DFT results

Calculations on the (110) MgHfPtZn surface in F4̄3m, #216 (t_film = 4.5 Å) with r2SCAN+D3(BJ)+SOC yield a work function Φ of 4.13 eV.

With PET-OMAD-S (machine-learned potential), we obtain for Ba₂NH in P3̄m1, #164 an average volume per atom of 22.4 Å³ per atom. Experiment gives Ba2NH (R-3m) a volume of 23.97 Å³/atom (293 K, diffraction).

Calculations on a La dopant on a Ca site in ordered CaRh₂In₀.₅Ga₁.₅ in C222, #21 (1-in-6 replacement) with hybrid DFT (HSE06) yield a density of states within about 0.4 eV of the Fermi energy of 0.340 states/eV per atom.

With DFT (r2SCAN), we obtain for Ti₂TaMn₃ in P4/mmm, #123 a heat of formation of -0.08 eV/atom.

Calculations on Mn substituting for Ru (next to 11 Cu and 1 Ru) in Ru3Cu8 in C2/m (1 in 9) with DFT (r2SCAN) yield an energy of substitution of -1.37 eV.

With hybrid DFT (HSE06), we obtain for the (100) MoIr₅ surface in C2/m, #12 (t_film = 12.2 Å) (remark: doubtful: it includes the strain energy of another functional's geometry) an E_surf of 3.30 J/m^2.

Calculations on a Bi dopant on a Po site in Cs₂PoCl₂Br₄ in I4/mmm, #139 (1-in-4 replacement) with hybrid DFT (HSE06) yield a calculated largest gap near EF of 2.555 eV, a calculated HOMO-LUMO gap of 0.718 eV, a net magnetic moment of the simulation cell (spin only) of 1 μB and a max. atomic spin moment ms of 0.139 μB.

Calculations on the (0001) ZrCu₃ surface in P6₃/mmc, #194 (t_film = 8.4 Å) with WC yield a density of states within about 0.2 eV of the Fermi energy of 0.770 states/eV per atom.

Calculations on InGeTe₃ in P3̄1m, #162 with rVV10 yield a GH of 13.11 GPa, a Hill-averaged Young's modulus of 33.85 GPa, a C11 of 64.13 GPa, a C12 of 23.33 GPa, a C13 of 13.95 GPa and a C33 of 31.43 GPa.

Calculations on the (11-20) surface of Si3C in P-6m2 (5.1 Å film) with DFT (r2SCAN) yield a work function Φ of 5.12 eV.

With DFT-PBEsol, we obtain for Ag₂In₂GeO₆ in C2/m, #12 an average volume per atom of 14.6 Å³ per atom.

With hybrid DFT (HSE06), we obtain for the neutral Ru vacancy in SrRuFeGe₂ in I4̄m2, #119 (supercell of 25 atoms) a density of states within about 0.4 eV of the Fermi energy of 0.281 states/eV per atom, an electron spin polarization in an energy window around EF of 16.05 %, a net magnetic moment of the simulation cell (spin only) of 12.87 μB and a max. atomic spin moment ms of 2.981 μB.

Calculations on KTi₃O₆ in P2₁/m, #11 with hybrid DFT (HSE06) yield a density of states within about 0.4 eV of the Fermi energy of 0.091 states/eV per atom, an electron spin polarization in an energy window around EF of 85.80 % and a max. atomic spin moment ms of 0.418 μB.

Calculations on Zr₃Ta₃Ir₂ in R32, #155 with DFT-PBEsol yield an average volume per atom of 17.9 Å³ per atom.

Calculations on WGeAs in C2/m, #12 with PET-OMAD-S (machine-learned potential) yield a heat of formation of -0.07 eV/atom.

With SevenNet-l3i5 (machine-learned potential), we obtain for WNi₂Pt₄Cu₅ in Cm, #8 (remark: doubtful: it relaxed to a cell whose proportions differ from the given one's by over 8%) a shear sound speed (polycrystalline) of 1.933 km s⁻¹ and an elastic-constant Debye temperature TD of 273.6 K.

With hybrid DFT (HSE06), we obtain for RhCu₃ in I4/mmm, #139 a density of states within about 0.4 eV of the Fermi energy of 0.406 states/eV per atom.

With DFT-PBEsol, we obtain for the (112̄0) ScCrAs₂ surface in R3̄m, #166 (t_film = 5.6 Å) a density of states within about 0.2 eV of the Fermi energy of 0.775 states/eV per atom, an electron spin polarization in an energy window around EF of 56.57 % and a max. atomic spin moment ms of 2.833 μB.

Calculations on CoCrP₂ in P2₁/m, #11 with DFT (r2SCAN) yield a heat of formation of -0.48 eV/atom.

Calculations on Mg2Zn2STe3 in Pm with DD-PBE0 yield a calculated largest gap near EF of 2.522 eV and a calculated HOMO-LUMO gap of 2.522 eV.

Calculations on the (100) LiFeCl₄ surface in I4̄, #82 (t_film = 8.4 Å) with hybrid DFT (HSE06) yield an ionisation energy of 8.93 eV.

With EAM (force field), we obtain for the (110) surface of Fe4Pt3Ni in P4/mmm (9.4 Å film) an E_surf of 2.47 J/m^2.

Calculations on Fe₇Co in I4/mmm, #139 with DFT (r2SCAN) yield a heat of formation of -0.07 eV/atom.

With rev-vdW-DF2, we obtain for the (100) surface of Pd6ZnSi in I4/mmm (10.1 Å film) a work function Φ of 5.00 eV.

Calculations on the (100) YPt₂GaGe surface in P4/nmm, #129 (t_film = 4.1 Å) with DFT (r2SCAN) yield a calculated energy gap of 0.00 eV.

With DFT (r2SCAN), we obtain for the neutral Ru vacancy in Y₄RuIr in C2/c, #15 (supercell of 24 atoms) a density of states within about 0.4 eV of the Fermi energy of 0.856 states/eV per atom.

With DFT (LDA), we obtain for the (110) surface of ScFeAl2 in P4/mmm (8.3 Å film) a density of states within about 0.2 eV of the Fermi energy of 1.166 states/eV per atom, an electron spin polarization in an energy window around EF of -28.16 % and a max. atomic spin moment ms of 1.874 μB.

With DFT-PBEsol, we obtain for the (110) surface of YbAu2 in I4/mmm (10.3 Å film) a work function Φ of 3.56 eV.

With vdW-DF, we obtain for a (110) film of LaYRuCu (about 7 Å thick, with Ni for the outermost Cu) a work function Φ of 2.62 eV.

Calculations on a neutral Mg-on-Co antisite (site 2 of 3) in CaMg2Co9 in R-3m (36-atom cell) with DFT (r2SCAN) yield a density of states within about 0.4 eV of the Fermi energy of 0.771 states/eV per atom, an electron spin polarization in an energy window around EF of -62.47 %, a net magnetic moment of the simulation cell (spin only) of 41.73 μB and a max. atomic spin moment ms of 1.887 μB.

With MVS, we obtain for the (110) surface of YbPb in P4/mmm (10.0 Å film) (remark: 4f levels left out) a calculated energy gap of 0.00 eV.

With hybrid DFT (HSE06), we obtain for Au₆CuIn₂ in P4₂/mnm, #136 a calculated energy gap of 0.00 eV.